Calculated properties

Experimentally, C (diamond, Fd-3m) has a smallest direct gap of 7.0 eV (approximate, optical spectrum threshold). GLLB-SC gives 4H diamond (C) in P63/mmc a computed smallest direct gap of 6.824 eV.
HSE06@PBE gives the (10-10) MgCd2Se3 surface in P63mc, #186 (7.5 Å film) a computed smallest direct gap of 2.385 eV.
HSE06 hybrid DFT gives a 2D sheet of Ge3H a computed smallest direct gap of 0.755 eV.
GGA-PBE predicts that the (100) CsLiBr2 surface in P4/nmm, #129 (13.1 Å film) has a computed smallest direct gap of 4.226 eV.
PBE+D3 gives Janus SnSSe a computed smallest direct gap of 1.171 eV.
Experimentally, bulk AlP (F-43m) has a smallest direct gap of 3.62 eV (experimental value from Madelung's handbook). DFT-LDA gives the (110) zinc-blende aluminum phosphide surface (9.7 Å film) a computed smallest direct gap of 1.253 eV.
HSE06@PBE predicts that the (110) chalcopyrite CaGeN2 surface (3.8 Å film) has a computed smallest direct gap of 2.695 eV.
HSE03 predicts that a (10-10) film of CdSe (about 11 Å thick, with Te for the outermost Se) has a computed smallest direct gap of 1.442 eV.
HSE06@PBE predicts that the (100) surface of SrAgSeF in P4/nmm (4.2 Å film) has a computed smallest direct gap of 1.950 eV.
In experiments on bulk LiF (Fm-3m), the band gap is 13.6 eV (direct, at zone centre). GGA-PBE gives the (001) rock-salt lithium fluoride surface (5.9 Å film) a computed smallest direct gap of 6.953 eV.
In the lab, GaAl2N3 (alloy, P63mc) shows a band gap of 4.87 eV (film, optical transmittance and reflectance). PBE+D3 predicts that the (11-20) GaAl2N3 surface in P3m1, #156 (6.2 Å film) has a computed smallest direct gap of 2.218 eV.
HSE06@PBE predicts that scheelite-type zirconium germanate has a computed smallest direct gap of 5.839 eV.
HSE06@PBE gives a 2D sheet of W2S3Se in Pm, #6 (1 layer) a computed smallest direct gap of 2.360 eV.
Experiment gives ScCuS2 (P3m1) a smallest direct gap of 2.3 eV (optical absorption). HSE06 hybrid DFT gives ScCuS2 in P3m1, #156 a computed smallest direct gap of 2.705 eV.
HSE06@PBE predicts that the (100) InGaAlSb3 surface in Imm2, #44 (8.9 Å film) has a computed smallest direct gap of 1.165 eV.
Experiment gives ZnGeN2 (Pna21) a band gap of 3.2 eV. HSE06 hybrid DFT gives ZnGeN2 (zinc germanium nitride) in R3m, #160 a computed smallest direct gap of 0.272 eV.
Measurements on Ta2O5 (Amm2) find a band gap of 4.0 eV (powder, diffuse reflectance). revPBE gives Ta2O5 (tantalum pentoxide) in Pmmn, #59 a computed smallest direct gap of 2.978 eV.
GGA-PBE predicts that the (001) Nb3N5 surface in Cmcm, #63 (10.3 Å film) has a computed smallest direct gap of 1.014 eV.
HSE06 hybrid DFT predicts that LiAg2Br3 in Cmmm, #65 has a computed smallest direct gap of 4.224 eV.
HSE06@PBE predicts that PbFCl-type SrFBr has a computed smallest direct gap of 6.410 eV.
HSEsol predicts that the (111) surface of cubic SrF2 in Fm-3m (6.7 Å film) has a computed smallest direct gap of 8.308 eV.
GGA-PBEsol gives the (100) InBiGaAlSb4 surface in I-4, #82 (6.4 Å film) a computed smallest direct gap of 0.662 eV.
PBE0@PBE gives the (11-20) surface of RbKCl2 in R-3m (6.8 Å film) a computed smallest direct gap of 6.068 eV.
Experimentally, bulk Ge2SSe (alloy, Pnma) has a smallest direct gap of 1.38 eV (polarised absorption and photoreflectance). HSE06 hybrid DFT gives a 2D sheet of Ge2SSe in Pmc21, #26 (1 layer) a computed smallest direct gap of 2.139 eV.